When tetragonal SrHfO3 in I4/mcm (-1.5% biaxial strain in the (001) plane) is calculated with MACE-MPA-0+D3(BJ) (machine-learned potential), the strain energy is 5.914 meV/atom and the avg. in-plane stress (+ = tension) is -4.740 GPa.

When Ga4CdZnSe8 in C2, monoclinic is calculated with r2SCAN, the directionally averaged hole effective mass (harmonic mean) is 0.384 mₑ.

When TaPb2ScO6 in C2/m, monoclinic is calculated with mBJ, the directionally averaged hole effective mass (harmonic mean) is 0.819 mₑ.

We ran optB88-vdW on Hg6SSe5 in R3, rhombohedral and found that its volume per atom is 30.0 A^3/atom.

When SnTiBiLiO6 in R3, rhombohedral (+2.25% uniaxial deformation along [11-20]) is calculated with r2SCAN (remark: doubtful), the average electron effective mass is 1.88 mₑ.

When ZnMgSi2O6 in R3, rhombohedral is calculated with PBE, the directionally averaged hole effective mass (harmonic mean) is 2.233 mₑ.

When AlBNAs in Pmm2, orthorhombic (at 12 GPa) is calculated with PBEsol, the cell parameter a is 2.661 Å, the length of lattice vector b is 3.520 Å, the unit-cell edge length c is 4.812 Å, the D_calc is 4.669 g/cm3, the mean nearest-neighbour distance is 1.781 Å and the shortest N–X distance (X in the first shell) is 1.549 Å.

When WMo3S8 in Pmm2 (+2% biaxial strain in the (010) plane, other dimensions held) is calculated with MACE-MPA-0+D3(BJ) (machine-learned potential), the strain energy is 15.20 meV/atom and the avg. in-plane stress (+ = tension) is 6.446 GPa.

We ran PBE on TiNb3N4 in P-6m2, hexagonal (-3% biaxial (0001) strain at constant perpendicular cell length) and found that its DOS within ~0.2 eV of E_F is 0.316 states/eV per atom, its strain energy is 47.58 meV/atom and its avg. in-plane stress (+ = tension) is -25.20 GPa.

When NbTaLiKO6 in R3, rhombohedral is calculated with revTPSS, the directionally averaged hole effective mass (harmonic mean) is 1.761 mₑ.

We ran LAK on YScSi2O7 in C2/c (C2 order with 33% unlike pairs) and found that its calculated band gap is 5.16 eV.

We ran r2SCAN on YScInN3 in Cm (+4.5% shear strain between [001] and [010]) and found that its average electron effective mass is 0.39 mₑ.

When a two-dimensional crystal of YCl3 (+0.75% in-plane biaxial strain) is calculated with PBE (remark: without LO-TO splitting), the ω_max(Γ) is 297 cm-1.

When In6P5As in C222, orthorhombic (-2.4% biaxial (001) strain at constant perpendicular cell length) is calculated with GFN1-xTB (tight binding) (remark: without LO-TO splitting), the ω_max(Γ) is 375 cm-1.

When hcp La (+2.4% uniaxial deformation along [11-20]) is calculated with r²SCAN+D3(BJ) (remark: doubtful), the strain energy is 2.431 meV/atom.

When Zn6SSe5 in Cm, monoclinic is calculated with PET-OMAD-S+D3(BJ) (machine-learned potential), the G_Hill is 28.79 GPa, the Hill Young's modulus E_H is 75.97 GPa, the Poisson's ratio from the Hill-averaged bulk and shear moduli is 0.319, the polycrystalline longitudinal sound velocity is 4.496 km/s, the transverse sound velocity v_t of the polycrystalline aggregate is 2.317 km/s and the θ_D from elastic constants is 279.4 K.

When WO3 in P4/nmm, tetragonal ((100) biaxial strain, ε = -1.5%) is calculated with r2SCAN, the volume per atom is 13.7 A^3/atom. In the lab, unstrained WO3 (P4/nmm) shows a volume of 13.83 Å³/atom (diffraction).

We ran PBE on Ti2HfN3 in I4/mmm, tetragonal ((001) biaxial strain, ε = +0.75%) and found that its out-of-plane strain ε_⊥ for the (001) orientation is -0.318 %.

When CrZr5N6 in Pmmm, orthorhombic is calculated with revPBE (remark: doubtful: it includes the strain energy of another functional's geometry), the ΔH_f is -1.55 eV atom⁻¹.

We ran MACE-MPA-0 (machine-learned potential) on InAlSc3YN6 in Pmm2, orthorhombic (+0.8% uniaxial deformation along [100]) and found that its strain energy is 0.796 meV/atom and its stress along the uniaxial loading direction (positive for tension) is 2.683 GPa.

When Sr2ZrTiO6 in Amm2 (started as Amm2) is calculated with AM05+U, the volume per atom is 13.3 A^3/atom.

We ran PBEsol on V2CuO6 in P-1, triclinic ((010) biaxial strain, ε = +0.75%) (remark: doubtful) and found that its avg. in-plane stress (+ = tension) is 1.412 GPa.

When Au3Ag2Sn in C2/m (-2.4% biaxial strain in the (001) plane) is calculated with MACE-MPA-0 (machine-learned potential), the strain energy is 9.287 meV/atom and the avg. in-plane stress (+ = tension) is -3.392 GPa.

When HgCdSTe in Pmm2, orthorhombic is calculated with PET-MAD-S 1.6 (machine-learned potential) (remark: without LO-TO splitting), the ω_max(Γ) is 252 cm-1.